## cadmium bromide, two-dimensional (2D) nanosheet
HSE06 hybrid DFT results
theoretical widest gap near the Fermi level: 4.553 eV
theoretical gap between filled and empty levels: 4.553 eV

## ordered Mg0.25Cd0.75 (111) surface (space group #221), 10.3 Å thin film
SevenNet-0 (machine-learned potential) results
surface energy: 0.4 J/m2

## rock-salt lanthanum arsenide (space group #225)
PET-OMAD-S (machine-learned potential) results
volume: 29 Å³/atom
observed: volume = 28.72 Å³/atom (diffraction)

## RuO2 (space group P42/mnm)
r2SCAN+rVV10 results
density of states within about 0.4 eV of the Fermi level: 0.570 states/eV per atom

## ordered Ga0.5Al2.5N2As (space group #156), neutral As vacancy (site 1 of 2), supercell size: 36 atoms, reference: pure elements
PET-OMat-S (machine-learned potential) results
defect formation energy: -0.7 eV

## zinc metasilicate (001) surface (space group #12), 11.0 Å thin film
DFT (PBEsol) results
electron affinity: 4.7 eV

## Sc2TiSiO7 (space group #8)
r2SCAN meta-GGA results
volume: 12 Å³/atom

## gallium antimonide (space group #129)
DFT (PBE) results
density of states within about 0.4 eV of the Fermi level: 0.349 states/eV per atom

## ruthenium disulfide (space group #58), Co on the Ru site, sublattice concentration 1/8
r2SCAN+rVV10 results
net spin moment of the cell: 1 μB
largest spin moment on one atom: 1.098 μB

## titanium trisulfide (space group #11)
PBE+D3(BJ) results
volume: 18 Å³/atom
observed: volume = 18.12 Å³/atom (293 K, diffraction)

## Cd2ZnS3 (100) surface (space group #5), 12.0 Å thin film
PET-OMat-S (machine-learned potential) results
surface energy: 0.4 J/m2

## ordered GeSe1.5S0.5 (space group #8)
PET-OMAD-S (machine-learned potential) results
remark: doubtful: it includes the strain energy of another functional's geometry
energy of formation: -0.2 eV/atom